First-principles data

| formula | symmetry | case | theory | calculated band gap [eV] | observed |
|---|---|---|---|---|---|
| 4Hb-TaS$_2$ | - | -1.5% biaxial strain in the (11-20) plane | r²SCAN+D3(BJ) | 0.00 | - |
| monoclinic PdTeSe | P2$_1$/m | - | hybrid DFT (HSE06) | 0.00 | - |
| cubic ZnLiP | F$\bar{4}$3m | - | TASK | 2.13 | band gap 2.04 eV (half-Heusler) |
| trigonal K$_3$H$_2$F | P$\bar{3}$m1 | - | GW (G0W0 from r²SCAN) | 6.48 | - |
| LiYTe2 | I41/amd | - | mBEEF | 1.53 | - |
| trigonal AlZnAu$_4$Zr$_2$ | P$\bar{3}$m1 | - | r²SCAN+rVV10 | 0.00 | - |
| orthorhombic In$_4$Au$_3$ | Cmmm | - | OFR2 | 0.00 | - |
| rhombohedral ZnS | R3m | - | DFT (r2SCAN) | 2.74 | ZnS (phase not stated): band gap 3.54 eV (298 K) |
| orthorhombic AlBP$_2$ | Pmn2$_1$ | - | M06-2X | 3.45 | - |
| Ca3PIBr2 | P4/mmm | - | hybrid DFT (HSE06) | 2.29 | - |
| SrGa3Al4 | P4/mmm | - | DFT (LDA) | 0.00 | - |
| CaSn2 | P-3m1 | +4.5% uniaxial strain along [11-20] | hybrid DFT (HSE06) | 0.00 | - |
| tetragonal InPtRhTi | I$\bar{4}$m2 | - | hybrid DFT (HSE06) | 0.00 | - |
| trigonal GaSrSb | P3m1 | - | DFT (LDA) | 0.21 | - |
| Li2BaCaSb2 | P-3m1 | - | PBE0 | 1.46 | - |
| tetragonal VLi$_3$O$_4$ | I$\bar{4}$2m | - | DSH | 8.03 | VLi3O4 (Pmn21): optical gap 3.87 eV (single crystal, UV-visible transmission edge) |
| rhombohedral Sc$_3$N | R$\bar{3}$c | - | hybrid DFT (HSE06) | 0.00 | - |
| monoclinic VTaW$_2$C$_2$ | Cm | - | AM05 | 0.00 | - |
| rhombohedral Zn$_4$RbP$_3$ | R$\bar{3}$m | on the lattice of KZn4P3 | hybrid DFT (HSE06) | 0.96 | - |
| tetragonal Ga$_2$PdIrSr | I$\bar{4}$m2 | - | DFT (LDA) | 0.00 | - |
| RbO2Cl | Cmcm | on the lattice of CsO2Cl | HISS+SOC | 5.20 | - |
| trigonal ZnBeSe$_2$ | P3m1 | -3% uniaxial strain along [0001] | DFT (r2SCAN) | 3.05 | - |
| tetragonal Be$_4$NaAs$_3$ | P4/mmm | - | mBJ | 0.87 | - |
| tetragonal In$_2$Al$_2$AsBi$_3$ | P$\bar{4}$m2 | on the lattice of In2Al2AsSb3 | hybrid DFT (HSE06) | 0.00 | - |
| tetragonal ordered Mg$_{0.5}$Zn$_{0.5}$Se | P$\bar{4}$m2 | +0.75% biaxial strain in the (001) plane | DD-RSH-CAM | 3.36 | - |
| hexagonal MoP | - | +0.5% biaxial strain in the (0001) plane | GW (G0W0 from PBE) | 0.00 | unstrained MoP (P-6m2): band gap 0 eV (a metal, no gap) |
| monoclinic CdAg$_2$SiSe$_3$Te | Cm | +3% biaxial strain in the (100) plane | DD-PBE0 | 0.95 | - |
| pyrochlore Ti$_2$Lu$_2$O$_7$ | - | at 3 GPa | r²SCAN+D3(BJ)+SOC | 3.06 | - |
| WRuIr2 | P4/mmm | on the lattice of WRuNi2 | DFT (PBEsol) | 0.00 | - |
| 3R-NbS$_2$ | - | +0.5% biaxial strain in the (0001) plane | HSE06+D3(BJ) | 0.00 | unstrained NbS2 (2H, P63/mmc): band gap 0 eV (a metal, no gap) |
| tetragonal Mo$_2$Ta$_5$ | I4/mmm | - | DFT (PBEsol) | 0.00 | - |
| orthorhombic ScGdO$_3$ | - | +1% uniaxial strain along [100] | B1WC | 5.69 | - |